{"compound": "tetragonal CsNaMg2Sb2", "space_group": "P4mm, #99", "method": "r²SCAN", "average volume per atom [Å³/atom]": 35}
{"compound": "CdHgZn2Te4", "space_group": "Amm2", "method": "Stillinger-Weber (force field)", "average volume per atom [Å³/atom]": 31}
{"compound": "hexagonal SrO", "space_group": "P63/mmc, #194", "observed": "SrO (Fm-3m): volume = 17.18 Å³/atom (diffraction)", "method": "PBEsol", "average volume per atom [Å³/atom]": 17}
{"compound": "tetragonal VRuTaO6", "space_group": "P42nm, #102", "method": "r²SCAN", "remark": "doubtful", "average volume per atom [Å³/atom]": 11}
{"compound": "Hf3ZrGe4Sb4", "space_group": "I4mm", "method": "HISS", "average volume per atom [Å³/atom]": 20}
{"compound": "tetragonal IrIn6", "space_group": "P4/mmm, #123", "system": "at 4 GPa", "method": "PBEsol", "average volume per atom [Å³/atom]": 22}
{"compound": "CuAu-ordered CuInTe2", "space_group": "P-4m2, #115", "observed": "CuInTe2 (I-42d): volume = 29.33 Å³/atom (diffraction)", "method": "PET-OMAD-S (machine-learned potential)", "average volume per atom [Å³/atom]": 30}
{"compound": "trigonal GaAl2Sb3", "space_group": "P3m1, #156", "method": "PBEsol", "average volume per atom [Å³/atom]": 29}
{"compound": "rhombohedral In5NP2As2", "space_group": "R3m, #160", "system": "at 3 GPa", "method": "r2SCAN+D3(BJ)-ATM", "average volume per atom [Å³/atom]": 23}
{"compound": "trigonal BaBeAsH", "space_group": "P3m1, #156", "method": "PBEsol", "average volume per atom [Å³/atom]": 18}
{"compound": "hexagonal Au2Cu3In", "space_group": "P-6m2, #187", "method": "SevenNet-l3i5 (machine-learned potential)", "average volume per atom [Å³/atom]": 16}
{"compound": "hexagonal TiTaNb4N6", "space_group": "P-6m2, #187", "method": "PET-MAD-S 1.6 (machine-learned potential)", "average volume per atom [Å³/atom]": 10}
{"compound": "tetragonal Hg2SnSiP4", "space_group": "I-4, #82", "method": "PET-OMat-S (machine-learned potential)", "average volume per atom [Å³/atom]": 24}
{"compound": "Tl3In2P3S3", "space_group": "Pmm2", "method": "PET-OMat-S (machine-learned potential)", "average volume per atom [Å³/atom]": 29}
{"compound": "monoclinic Na2PdO3", "space_group": "C2/m, #12", "method": "SevenNet-0 (machine-learned potential)", "average volume per atom [Å³/atom]": 12}
{"compound": "Pb3Si3Ge2", "space_group": "Pmm2", "method": "HSE12s", "average volume per atom [Å³/atom]": 28}